Computed values

In2SbTe in P4/mmm by OFR2 -> volume 28.2 Å³ per atom
orthorhombic CuIr3 in Cmmm, uniaxially strained by -2.4% along [100] by PBEsol -> longest distance from Cu to its first shell of neighbours 2.689 Å, mean transverse strain 0.767 %
cubic Mo3Cu in Pm-3n, same cell size and shape as Mo3Al by PBEsol -> electron-phonon coupling constant λ 0.665, electrons' mean free path at 300 K 2.959 nm
cubic LaYRuPd in F-43m by rVV10 -> density of states within about 0.2 eV of the Fermi level 0.583 states/eV per atom, mean Fermi velocity 3.563 10⁵ m/s
tetragonal Mg2SnGeP4 in I-4 by PBEsol -> formation energy -0.29 eV per atom
Ga2PSb in Cm by LDA -> formation energy -0.22 eV per atom
NiAs-type PtSn in P63/mmc by PET-OMat-S (machine-learned potential) -> volume 20.8 Å³ per atom [expt.: volume 19.78 Å³/atom (diffraction)]
tetragonal LuAsTe in P4/nmm by MACE-MPA-0 (machine-learned potential) -> lowest optical phonon at the zone centre (negative if imaginary) -111.4 cm⁻¹
rhombohedral Sc2BiAsO6 in R3m by MACE-MPA-0 (machine-learned potential) (remark: without LO-TO splitting) -> highest zone-center phonon frequency 700 cm⁻¹
rhombohedral Bi2SSe2 in R-3m by optB86b-vdW -> calculated band gap 0.19 eV
RbK2TlI4 in P2/m by HSE06 -> calculated smallest direct gap 4.324 eV, shear modulus (Hill average) 5.67 GPa, Young's modulus (Hill average) 14.61 GPa, Poisson's ratio (Hill average) 0.288, longitudinal speed of sound in a polycrystal 2.216 km/s, transverse speed of sound in a polycrystal 1.210 km/s
rhombohedral In3Ga3AlP7 in R3m by SevenNet-l3i5 (machine-learned potential) (remark: without LO-TO splitting) -> highest zone-center phonon frequency 397 cm⁻¹